First-principles data

| compound | symmetry | case | theory | remark | result | observed |
|---|---|---|---|---|---|---|
| (001) SnOS surface | P2<sub>1</sub>3, no. 198 | film thickness 11.5 Å | GGA-PBEsol | - | EA 5.25 eV | - |
| GaAlN2 | P3m1 | (11-20) surface, 4.7 Å film | HSE06@PBE | - | computed minimum direct energy gap 2.831 eV | - |
| (001) CrB-type NiB surface | - | film thickness 7.5 Å | r2SCAN+rVV10 | doubtful: it includes the strain energy of another functional's geometry | surface energy σ 3.03 J m-2 | - |
| ordered Mg<sub>0.5</sub>Zn<sub>0.5</sub>O | P3m1, no. 156 | Zn-site Al (AlZn) (site 3 of 3), sublattice concentration 1/9 | GGA-PBEsol | - | cell parameter a 3.230 Å; lattice constant c 15.76 Å; average distance from the dopant site to its 4 nearest neighbors 1.806 Å; volume change per atom -0.079 % | - |
| (100) AgCuNiSn surface | Pmn2<sub>1</sub>, no. 31 | film thickness 8.9 Å | DFT-LDA | - | work function φ 4.78 eV | - |
| (111) K2PtCl6-type Rb<sub>2</sub>TiCl<sub>6</sub> surface | - | film thickness 17.1 Å | DFT-LDA | - | ionization energy 6.81 eV | - |
| Mg<sub>2</sub>SnZnO<sub>4</sub> | Cmmm, no. 65 | - | RPBE | doubtful: it includes the strain energy of another functional's geometry | enthalpy of formation -1.53 eV/atom | - |
| Cd<sub>5</sub>ZnO<sub>6</sub> | P-3m1, no. 164 | neutral Cd vacancy (VCd) (site 1 of 3), supercell of 36 atoms | HSE03 | - | computed width of the largest electronic gap close to E<sub>F</sub> 0.695 eV; computed HOMO-LUMO gap 0.000 eV; net μ<sub>spin</sub> per cell 2.005 μ_B; maximum site-projected spin moment 0.205 μ_B | Cd5ZnO6 (alloy, Fm-3m): band gap = 1.09 eV (film, ARPES) |
| (11-20) SrAlGe surface | P-6m2, no. 187 | film thickness 6.4 Å | GGA-PBEsol | doubtful | N(E) within ~0.2 eV of E<sub>F</sub> 0.424 states/eV per atom | - |
| ordered Ge<sub>0.5</sub>Si<sub>0.5</sub>O<sub>2</sub> | C222<sub>1</sub>, no. 20 | neutral antisite Ge on the Si sublattice (GeSi), 24 atoms per supercell, pure elements as reference | PET-MAD-S 1.6 (machine-learned potential) | - | formation energy E<sub>f</sub> 3.76 eV | - |
| (010) AuCuSn<sub>2</sub> surface | Pnnm, no. 58 | film thickness 7.3 Å | GGA-PBEsol | - | N(E) within ~0.2 eV of E<sub>F</sub> 0.510 states/eV per atom | - |
| TiSiO4 | Cmmm | - | HSE03 | - | computed minimum direct energy gap 2.316 eV | - |
| YLuV2O8 | I-4 | - | HSE | - | computed VBM–CBM gap 4.16 eV | - |
| TiMo6 | C2/m | - | GGA-PBEsol | - | enthalpy of formation -0.09 eV/atom | - |
| (11-20) ZnSiN<sub>2</sub> surface | R3m, no. 160 | film thickness 9.3 Å | PBE+D3 | - | ionization energy 5.40 eV | - |
| ScSi<sub>2</sub>TaO<sub>8</sub> | I-4m2, no. 119 | Si-site Al (AlSi) (site 1 of 2), with 25% aluminum | GGA-PBEsol | - | net μ<sub>spin</sub> per cell 0.956 μ_B; maximum site-projected spin moment 0.129 μ_B | - |